Computed values

| crystal | space group | system | theory | remark | result | observed |
|---|---|---|---|---|---|---|
| trigonal Zn₆S₂Se₃Te | P3m1 | Sb replacing Se (site 1 of 3), 1 in 9 | GGA-PBEsol | doubtful | calculated largest Eg near the Fermi energy 0.445 eV | - |
| TiSiC2 | P63mc | neutral Ti vacancy, 32-atom cell | HSE06 | doubtful: the moment doesn't fit the electron count, so bands are partly filled on this k-mesh | calculated largest Eg near the Fermi energy 0.283 eV; calculated gap between the highest occupied and lowest unoccupied levels 0.000 eV; net μ_spin per cell 1.5 μB; largest atomic spin magnetic moment 0.349 μB | - |
| monoclinic HfTi₃O₈ | Pm | - | GFN1-xTB (tight binding) | doubtful: it relaxed to a cell whose proportions differ from the given one's by over 8% | calculated largest Eg near the Fermi energy 2.042 eV; calculated gap between the highest occupied and lowest unoccupied levels 2.042 eV | - |
| monoclinic GaAl₃PSb₂As | Pm | Sn replacing Sb (next to 4 Al), 1 in 8 | GGA-PBEsol | - | calculated largest Eg near the Fermi energy 0.387 eV; calculated gap between the highest occupied and lowest unoccupied levels 0.000 eV | - |
| cubic CaF₂ | Fm-3m | - | LDA | - | calculated largest Eg near the Fermi energy 7.063 eV; calculated gap between the highest occupied and lowest unoccupied levels 7.063 eV | band gap = 12.0 eV |
| PbGeC2 | P-4m2 | neutral H interstitial, 32-atom cell | GGA-PBE | - | calculated largest Eg near the Fermi energy 0.293 eV; calculated gap between the highest occupied and lowest unoccupied levels 0.000 eV | - |
| cubic MnCr₂O₄ | F-43m | - | HSEsol | - | calculated largest Eg near the Fermi energy 3.586 eV; calculated gap between the highest occupied and lowest unoccupied levels 3.586 eV; largest atomic spin magnetic moment 3.994 μB | MnCr2O4 (Fd-3m): band gap = 2.5 eV (single crystal, 10 K, optical conductivity onset from reflectivity) |
| orthorhombic Li₂CrO₄ | Cmcm | vanadium replacing Cr, 25% V | r²SCAN | - | calculated largest Eg near the Fermi energy 2.452 eV; calculated gap between the highest occupied and lowest unoccupied levels 0.000 eV | - |
| SbPbBiO6 | P312 | - | rSCAN | - | calculated largest Eg near the Fermi energy 1.428 eV; calculated gap between the highest occupied and lowest unoccupied levels 1.190 eV | - |
| trigonal MgZn₂O₃ | P3m1 | - | r²SCANh | - | calculated largest Eg near the Fermi energy 2.683 eV; calculated gap between the highest occupied and lowest unoccupied levels 2.683 eV | MgZn2O3 (alloy, P63mc): band gap = 3.99 eV (film, optical transmission) |
| MgZnW2O8 | P2 | neutral Mg-on-W antisite (site 1 of 2), 24-atom cell | GGA-PBEsol | - | calculated largest Eg near the Fermi energy 3.165 eV; calculated gap between the highest occupied and lowest unoccupied levels 0.000 eV | - |
| monoclinic PbSi₅C₆ | Cm | - | HSE06@PBE | - | calculated largest Eg near the Fermi energy 1.464 eV; calculated gap between the highest occupied and lowest unoccupied levels 1.464 eV | - |